First-principles data

Calculations on Cd7Zn24AlPTe31 in Cm with HSEsol yield a formation energy from the elements of -0.56 eV atom⁻¹. With r2SCAN+rVV10, we obtain for LiHf4Cu2Si4P2Se2Cl in I4/mmm a formation energy from the elements of -1.03 eV atom⁻¹. Calculations on La3Cu2Sb4 in I-42d with r2SCAN meta-GGA yield a formation energy from the elements of -1.02 eV atom⁻¹. Calculations on cubic CoSc2O4 in #227 with r2SCAN+U+rVV10 yield a formation energy from the elements of -3.12 eV atom⁻¹. With r2SCAN meta-GGA, we obtain for orthorhombic zirconium dialuminide in #74 a formation energy from the elements of -0.56 eV atom⁻¹. As measured, ZrAl2 (P63/mmc) has a formation enthalpy of -169 kJ/mol (give or take 0.023, at 298 K, by solution calorimetry). With r2SCAN meta-GGA, we obtain for Hf4Nb2Pt6In4SnSb in C2 a formation energy from the elements of -0.85 eV atom⁻¹. Calculations on tetragonal Sc4TeS4 in #87 with r2SCAN meta-GGA yield a formation energy from the elements of -2.02 eV atom⁻¹. With r2SCAN+rVV10, we obtain for KRhSb in P4/nmm a formation energy from the elements of -0.46 eV atom⁻¹. Calculations on orthorhombic CsTaWO6 in #74 with r2SCAN meta-GGA yield a formation energy from the elements of -2.73 eV atom⁻¹. With HSEsol, we obtain for monoclinic Ag12PbMg5Ge6Se24 in #5 a formation energy from the elements of -0.51 eV atom⁻¹. With r2SCAN+rVV10, we obtain for orthorhombic germanium monosulfide in #59 a formation energy from the elements of -0.25 eV atom⁻¹. Experiment gives GeS (Pnma) a formation enthalpy of -69 kJ/mol, or -0.358 eV/atom (298 K). Calculations on orthorhombic ZnIn2GeN4 in #31 with r2SCAN meta-GGA yield a formation energy from the elements of -0.19 eV atom⁻¹.